DFT results

crystal & symmetry & system & theory & remark & result & experiment \\
\hline
scheelite-type lead tungstate & I4$_{1}$/a & (001) facet, 12.3 Å thick film & r²SCAN+SOC & doubtful: it includes the strain energy of another functional's geometry & surface energy 0.3 J m⁻² & - \\
tetragonal Al$_{4}$AsP$_{3}$O$_{16}$ & I$\bar{4}$ & - & PBE+D3 & - & E$_{form}$ -2.4 eV/atom & - \\
hexagonal LaAu$_{3}$ & P6$_{3}$/mmc & (0001) facet, 4.7 Å thick film & PET-MAD-S 1.6 (machine-learned potential) & - & surface energy 1.0 J m⁻² & - \\
LiOH (lithium hydroxide) & - & neutral oxygen monovacancy in a sheet, 24-atom supercell, referenced to the pure elements & SCAN & doubtful: it includes the strain energy of another functional's geometry & E$_{form}$ 4.3 eV & - \\
Te & Cmmm & - & PBEsol & - & cell volume per atom 31 Å³/atom & Te (P3121): volume 33.94 Å³/atom (diffraction) \\
monoclinic SnGeSi$_{10}$ & Cm & - & PET-OMAD-S (machine-learned potential) & - & bulk modulus B$_{0}$ 80 GPa & - \\
monoclinic Co$_{2}$GeSi & P2$_{1}$ & (100) facet, 13.4 Å thick film & PBEsol & - & average nearest-neighbor distance 2.315 angstrom; film thickness (nucleus to nucleus) 12.13 angstrom; closest atom–atom distance 2.261 angstrom & - \\
monoclinic Hf$_{3}$NbN$_{4}$ & C2/m & sodium substituting for hafnium (site 2 of 2), 16.7% Na-doped & PBEsol & - & length of lattice vector a 10.43 angstrom; cell length b 3.157 angstrom; length of lattice vector c 5.503 angstrom; mean distance between the dopant and its 6 nearest neighbours 2.307 angstrom; volume change per atom 0.107 % & - \\
rutile-type iridium oxide & - & - & r2SCAN & - & E$_{form}$ -0.9 eV/atom & formation enthalpy -250 kJ/mol \\
trigonal Ti$_{2}$SSe$_{3}$ & P3m1 & neutral sulfur monovacancy, 24-atom supercell, referenced to the pure elements & PBE+D3(BJ) & - & E$_{form}$ 3.4 eV & - \\
hexagonal WS$_{2}$ (tungsten disulfide) & P6$_{3}$/mmc & 2D sheet, 2-layer & vdW-DF & - & energy of cleavage 0.3 J m⁻² & - \\
monoclinic InGa$_{2}$AlP$_{4}$ & Cm & (010) facet, 9.8 Å thick film & LDA & - & EA 4.1 eV & - \\
orthorhombic Hf$_{3}$SnSi$_{2}$Ge$_{2}$O$_{16}$ & Pmm2 & - & vdW-DF-cx & - & orientationally averaged effective hole mass (harmonic average) 1.569 mₑ & - \\
PdNiGe & P4/nmm & - & r²SCAN+rVV10 & - & electronic density of states near the Fermi level (within about 0.4 eV) 0.195 states/eV per atom & - \\
rhombohedral antimony selenide & - & 2D sheet, thickness 1 layer & PBE+D3(BJ) & - & average nearest-neighbor distance 2.831 angstrom; thickness t measured between outermost atomic centres 6.896 angstrom; length of lattice vector a 4.004 angstrom & - \\
hcp Y & P63/mmc & La substituting for Y, 1 in 36 & revTPSS & - & electronic density of states near the Fermi level (within about 0.4 eV) 1.660 states/eV per atom & - \\
orthorhombic TaNbAs$_{2}$ & Imm2 & - & PBEsol & - & lowest zone-centre optic mode frequency (negative when imaginary) 133.9 cm-1 & - \\
rhombohedral Li$_{3}$Al$_{2}$ & R$\bar{3}$m & (0001) facet, 4.7 Å thick film & r2SCAN & - & work function 2.8 eV & - \\
HfTiSi2 & Pmc21 & (010) surface, 10.2 Å film & PBE & - & calculated bandgap energy 0.0 eV & - \\
hexagonal WMoS$_{2}$Se$_{2}$ & P$\bar{6}$m2 & neutral fluorine interstitial, 24-atom supercell, referenced to the pure elements & PET-MAD-S 1.6+D3(BJ) (machine-learned potential) & - & E$_{form}$ 0.1 eV & - \\
Pb5SeTe4 & C2/m & - & PBE & - & calculated direct gap E$_{g}$,dir 0.747 eV & - \\
hexagonal BN (boron nitride) & P$\bar{6}$m2 & 2D sheet, thickness 1 layer & PW91 & doubtful & electron effective mass m* 0.94 mₑ & - \\
Au2Ag7In3 & Amm2 & - & PET-MAD-S 1.6 (machine-learned potential) & - & E$_{form}$ 0.0 eV/atom & - \\
trigonal Pt$_{3}$SSe$_{5}$ & P31m & 2D sheet, 3-layer & r2SCAN & doubtful: the gap is so narrow that the bands may be crossed or inverted & calculated direct gap E$_{g}$,dir 0.069 eV & - \\